Computed values

According to GGA-PBEsol, the (100) surface of MgCuZn2Se4 (space group I-42m) (11.2 Å film) has a surface energy of 0.52 J/m2.

According to TASK, Cs2Li3At5(010) (space group C2/m, #12) (4.8 Å slab) has an ionization potential of 6.22 eV.

According to LDA, a (110)-oriented surface of nickel monosilicide (NiSi) (space group P4/mmm, #123) (9.2 Å slab) (remark: doubtful: it includes the strain energy of another functional's geometry) has a surface energy of 1.41 J/m2.

At the TM level, CaAuAl2 (space group Cmcm, #63) (remark: doubtful: it includes the strain energy of another functional's geometry) shows a formation energy of -0.49 eV/atom.

According to HSE06, rhodium-site cadmium (site 1 of 2) in NbRh (space group Pmma, #51) (site fraction 1/12) has a density of states within about 0.4 eV of the Fermi level of 0.677 states/eV per atom.

At the HSE06 level, Sr2IrGa2 (space group C2/m) (remark: doubtful: it includes the strain energy of another functional's geometry) shows a formation energy of -0.48 eV/atom.

At the r²SCAN+rVV10 level, FeNi2(110) (space group I4/mmm, #139) (3.5 Å slab) shows a density of states within about 0.2 eV of the Fermi level of 0.898 states/eV per atom, a spin polarisation near the Fermi level of -64.38 % and a largest spin moment on one atom of 3.187 μB.

At the r²SCAN-L level, MgYCu4 (space group F-43m) shows a formation energy of -0.23 eV/atom.

According to GGA-PBEsol, cobalt (Co) (space group P6/mmm, #191) has a volume of 10.6 Å³/atom. Experimentally, Co (Fm-3m) has a volume of 11.17 Å³/atom (diffraction).

According to r²SCAN+rVV10, HfRhNiSn (space group F-43m, #216) has a volume of 15.9 Å³/atom.

At the LDA level, the (001) surface of Ti2Sn (space group I4/mmm) (13.5 Å film) shows a work function of 3.83 eV.

According to HSE06, CuGaAl(101) (space group P4/nmm, #129) (9.9 Å slab) has a work function of 4.10 eV.

At the HSEsol level, BaCu2Al(10-10) (space group P6_3/mmc, #194) (7.4 Å slab) (remark: doubtful: it includes the strain energy of another functional's geometry) shows a surface energy of 1.08 J/m2.

According to PBEsol+DMFT, Ta2VO6 (space group P-31m, #162) has a calculated band gap of 2.31 eV.

At the GGA-PBEsol level, Ti substituting for Zr (14-fold site) in Zr3Pt5 (space group P4/mmm) (1 in 12) shows a density of states within about 0.4 eV of the Fermi level of 0.481 states/eV per atom.

At the HSE06 level, the (100) surface of Fe2Ir (space group C2/m) (4.2 Å film) shows a density of states within about 0.2 eV of the Fermi level of 0.312 states/eV per atom, a spin polarisation near the Fermi level of -28.60 % and a largest spin moment on one atom of 3.361 μB.

At the mBEEF level, Pb substituting for Sb in LaNiSb (space group P63/mmc) (1 in 8) (remark: doubtful: it includes the strain energy of another functional's geometry) shows a substitution energy of 1.45 eV.

According to GGA-PBEsol, MnRh3Ga2(11-20) (space group P-3m1, #164) (6.3 Å slab) has a work function of 4.76 eV.

According to PBEsol+DMFT, Ba2RuAlO6 (space group Fm-3m) (remark: not the ground state) has a calculated band gap of 1.01 eV.

At the PET-OMat-S (machine-learned potential) level, MgNi6Ge6 (space group P6/mmm) shows a volume of 13.6 Å³/atom.

At the GGA-PBEsol level, ScZrPSe(11-20) (space group R3m, #160) (5.5 Å slab) shows a density of states within about 0.2 eV of the Fermi level of 0.567 states/eV per atom.

According to LDA, a neutral Ge vacancy (site 1 of 6) in Sn5Ge6Si5 (space group P3m1) (64-atom cell, from the pure elements) (remark: doubtful: it includes the strain energy of another functional's geometry) has a formation energy of 3.22 eV.

At the mBEEF level, the (001) surface of Pt2Ag (space group P21/m) (8.3 Å film) shows a work function of 4.68 eV.

At the r²SCAN level, a film with its surfaces parallel to the (001) planes of NbNi2 (~11 Å thick, indexed on the ordered crystal's axes, outermost Nb replaced by Ti) shows a work function of 4.42 eV.

According to r²SCAN, a neutral Ti-on-Sc antisite (next to 4 Hf and 8 Zr) in Sc2HfZr4Ti (space group P4/mmm) (32-atom cell, from the pure elements) has a formation energy of 0.10 eV.

At the HSE06 level, the (010) surface of MgCdSSe (space group Cm) (6.3 Å film) shows a calculated smallest direct gap of 3.273 eV.

According to r²SCAN, a neutral oxygen interstitial defect in V3P (space group Pm-3n, #223) (cell size N_atoms = 32) (remark: doubtful: the average over energy may be far from the value at the Fermi level itself, and can even change the other way) has a density of states within about 0.4 eV of the Fermi level of 0.567 states/eV per atom.

According to r²SCAN, BaCa3Al8 (space group R3m, #160) has a lattice constant a of 5.743 Å and a lattice constant c of 28.19 Å.

At the vdW-DF-cx level, Mn substituting for Cu in LuCuAs2 (space group P4/nmm) (1 in 8) (remark: doubtful: it includes the strain energy of another functional's geometry) shows a substitution energy of 0.14 eV.

At the LDA level, a neutral vacant oxygen site (next to 1 Al and 3 Ga) in CuGa4AlO8 (space group F-43m, #216) (cell size N_atoms = 28) shows a density of states within about 0.4 eV of the Fermi level of 0.271 states/eV per atom.

According to HSE06, zirconium-site niobium in Ca3ZrPd4 (space group P4/mmm, #123) (site fraction 1/4) has a density of states within about 0.4 eV of the Fermi level of 0.373 states/eV per atom.

According to GGA-PBEsol, a neutral vacant yttrium site (next to 2 P, 1 S and 3 Se) in Y8P3Se4S (space group R-3m, #166) (cell size N_atoms = 32) has a density of states within about 0.4 eV of the Fermi level of 0.310 states/eV per atom.